Calculated properties

Task: estimate the r2SCAN0 result for Zn₃Ta₂O₈ (space group C2/c).
Answer: computed electronic band gap 6.64 eV
When it is measured, the band gap is 4.5 eV (powder, UV-Vis diffuse reflectance).

Task: estimate the DFT-r2SCAN result for AgMgGaTe₃ (space group I4̄2d).
Answer: computed electronic band gap 1.25 eV

Task: estimate the DFT-r2SCAN result for Ti₂Si (space group I4/mcm).
Answer: computed electronic band gap 0.00 eV

Q: What does evGW0 give for Al5As3S3 (space group Cm)?
A: The computed electronic band gap is 3.05 eV.

Q: What does r2SCANh give for LaGaTe₂ (space group P2₁/m)?
A: The computed electronic band gap is 1.66 eV.

Q: What does DD-r2SCANH with spin-orbit coupling give for GaS (space group R3̄m)?
A: The computed electronic band gap is 2.87 eV.
Measurements on GaS (3-layer polytype, R-3m) find a band gap of 2.55 eV (film, room-temperature photoluminescence).

Task: estimate the DFT-HSE06 result for LiTaO₂ (space group P6₃/mmc).
Answer: computed electronic band gap 2.71 eV

Task: estimate the DFT-r2SCAN result for Ga₄GeSb₂Te (space group I4̄2m).
Answer: computed electronic band gap 0.50 eV

Task: estimate the an optimally tuned hybrid with spin-orbit coupling result for ordered In₀.₈₇₅Al₀.₁₂₅P (space group F4̄3m).
Answer: computed electronic band gap 1.73 eV

Task: estimate the DFT-HSE06 result for chalcopyrite AgGaSe2 (space group I-42d).
Answer: computed electronic band gap 1.40 eV
In the lab, it shows a band gap of 1.83 eV (chalcopyrite, 300 K).

Q: What does r2SCAN+rVV10 give for PdIn₃Sn (space group C222₁) (spin polarization neglected)?
A: The computed electronic band gap is 0.00 eV.

Task: estimate the HSE06+D3 result for AuSCl (space group P2₁/c).
Answer: computed electronic band gap 2.23 eV

Q: What does DFT-HSE06 give for K₂Ga₃ (space group I4/mmm)?
A: The computed electronic band gap is 0.73 eV.

Q: What does evGW0 give for In₄SnS₈ (space group R3m)?
A: The computed electronic band gap is 1.81 eV.
As measured, In4SnS8 (Fd-3m) has a band gap of 2.0 eV (approximate).

Task: estimate the DFT-HSE06 result for YScAl₂C₂O₂ (space group R3̄m).
Answer: computed electronic band gap 1.41 eV

Q: What does DFT-HSE06 give for Al₄TiO₈ (space group C2/m)?
A: The computed electronic band gap is 4.17 eV.